First-principles data

Ni2In-type NiMnSi
functional: r2SCAN+rVV10
energy of formation: -0.47 eV per atom

ScLuLi₂O₄ in P2₁/m, no. 11
functional: r²SCAN
volume: 10.9 Å³ per atom

ferruccite (sodium borofluoride) in Cmcm, no. 63
functional: PBE0
calculated band gap: 11.04 eV

Sn₄AuK₅ in I4̄, no. 82
functional: HSE
calculated least direct gap: 1.11 eV

FrAtBr in Cmmm
functional: r²SCAN
net moment: 0.00 μB per atom

Al₃GaN₄ in Pmn2₁, no. 31
functional: r²SCAN
net moment: 0.00 μB per atom

disilicon dinitride oxide (Si₂ON₂) in C2/c, no. 15
functional: r2SCAN+rVV10
energy of formation: -1.78 eV per atom
measured: Si2ON2 (Cmc21): formation enthalpy -888 kJ/mol (powder, 298.15 K, Knudsen-cell mass spectrometry)

Rb2Cu2ZrS4 in P42/mcm
functional: r²SCAN
net moment: 0.00 μB per atom

Fe₃U₂Si in P6₃/mmc, no. 194
functional: r²SCAN
net moment: 0.25 μB per atom

lithium aluminum tetrafluoride (LiAlF₄) in Pnc2, no. 30
functional: r²SCAN
volume: 9.5 Å³ per atom

FeBa₄O₅ in Cmcm, no. 63
functional: r2SCAN+U
net moment: 0.00 μB per atom

LiZnAl3P4 in P-4m2
functional: r2SCANh
calculated band gap: 2.00 eV

cubic double perovskite barium yttrium tantalate
functional: GGA-PBE
energy of formation: -3.17 eV per atom

V₂O₃F in Amm2, no. 38
functional: PBE+U
net moment: 0.50 μB per atom

PtNb₂C in P6₃/mmc, no. 194
functional: r²SCAN
density: 11.39 g/cm³
energy above competing phases: 111 meV/atom
cohesive energy: 7.14 eV/atom
states at Fermi level: 0.77 per eV per atom

Ta₃Cl₇ in Cmce, no. 64
functional: r²SCAN
energy of formation: -1.50 eV per atom